Calculated properties

Experimentally, GaP (F-43m) has a hole mass of 0.67 m_e (sphalerite). We ran SCAN on GaP and found that its orientationally averaged effective hole mass (harmonic average) is 0.218 m0.

We ran mBJ on rhombohedral ZrSiC2 in #160 (+2.25% uniaxial deformation along [0001], cell otherwise fixed) and found that its orientationally averaged effective hole mass (harmonic average) is 0.738 m0.

When orthorhombic FeAs2 in #58 (uniaxial strain ∥ [100]: +1.5%) is calculated with DFT (r2SCAN) (remark: doubtful), the orientationally averaged effective hole mass (harmonic average) is 0.689 m0.

When tetragonal TiPbO3 in #99 ((001) plane strained biaxially by +1%) is calculated with DFT (r2SCAN), the orientationally averaged effective hole mass (harmonic average) is 0.511 m0, the E(ε) − E(0) is 0.981 meV/atom and the avg. in-plane stress (+ = tension) is 1.026 GPa.

When HfSiC2 in R3m (+2.4% biaxial strain in the (0001) plane, other dimensions held) is calculated with SCAN (remark: doubtful), the orientationally averaged effective hole mass (harmonic average) is 1.065 m0.

We ran DFT-LDA on rock-salt LiCl in #225 (remark: doubtful) and found that its orientationally averaged effective hole mass (harmonic average) is 1.096 m0.

In the lab, unstrained AlSb (F-43m) shows a hole mass of 0.4 m_e. When AlSb (uniaxial strain ∥ [111]: +0.75%) is calculated with PBE+D3(BJ), the orientationally averaged effective hole mass (harmonic average) is 0.182 m0.

We ran DFT (PBE) on rock-salt MgS in Fm-3m (at 15 GPa) and found that its orientationally averaged effective hole mass (harmonic average) is 0.498 m0, its GH is 76.26 GPa, its E_Hill is 191.5 GPa, its elastic stiffness constant C11 is 267.7 GPa and its elastic stiffness constant C12 is 62.24 GPa.

As measured, Cu2O (Pn-3m) has a hole mass of 0.58 m_e (cuprite). When Cu2O in Pn-3m is calculated with PBE+D3, the orientationally averaged effective hole mass (harmonic average) is 0.329 m0.

We ran GLLB-SC on trigonal ZnBeS2 in #156 and found that its orientationally averaged effective hole mass (harmonic average) is 0.596 m0.

When rhombohedral GeC in #166 (uniaxial strain ∥ [0001]: +1.2%) is calculated with GFN1-xTB (tight binding), the orientationally averaged effective hole mass (harmonic average) is 0.238 m0, the E(ε) − E(0) is 1.884 meV/atom and the axial stress under uniaxial loading (tensile positive) is 3.830 GPa.

We ran SCAN on tetragonal ZnMgO2 in #115 ((100) plane strained biaxially by +1%) and found that its orientationally averaged effective hole mass (harmonic average) is 0.903 m0, its E(ε) − E(0) is 1.715 meV/atom and its avg. in-plane stress (+ = tension) is 2.529 GPa.

We ran GFN1-xTB (tight binding) on cubic BN in #216 ((110) biaxial strain, ε∥ = +3%, ε⊥ = 0) and found that its orientationally averaged effective hole mass (harmonic average) is 0.789 m0, its E(ε) − E(0) is 32.15 meV/atom and its avg. in-plane stress (+ = tension) is 27.31 GPa.

When dolomite MgCaC2O6 in #148 is calculated with DFT (PBEsol) (remark: doubtful), the orientationally averaged effective hole mass (harmonic average) is 3.936 m0.

When AlN in F-43m is calculated with DFT (PBEsol) (remark: doubtful), the orientationally averaged effective hole mass (harmonic average) is 0.653 m0.

We ran LAK on rhombohedral perovskite NbKO3 ((0001) plane strained biaxially by -1.5%) (remark: doubtful) and found that its orientationally averaged effective hole mass (harmonic average) is 1.690 m0.